First-principles data

RPBE predicts that LiYbW2O8 [P2/c, monoclinic] has a spin magnetic moment of Yb of 0.79 μB.
In the lab, BiTeI (P3m1) shows a highest zone-centre phonon of 150 cm⁻¹ (trigonal layered ambient-pressure phase, single crystal, polarised Raman spectroscopy). rev-vdW-DF2 predicts that BiTeI [P3m1, trigonal] (remark: without LO-TO splitting) has an ω_max(Γ) of 147 1/cm.
In experiments on InBr (Cmcm), the smallest direct gap is 2.33 eV (2 K, polarised reflection). r²SCANh predicts that InBr [Cmcm, orthorhombic] has a computed smallest valence-to-conduction band separation at the same k-point of 2.12 eV.
In the lab, HgGa2S4 (I-4) shows a band gap of 2.84 eV (single crystal, photoelectric measurements). G0W0 and the Wannier-Mott model, for the lowest exciton, which may be dark or indirect predicts that defect chalcopyrite HgGa2S4 [I-4] (on the r2SCAN structure) (remark: with the binding by the Wannier–Mott model) has a computed optical band gap of 2.94 eV.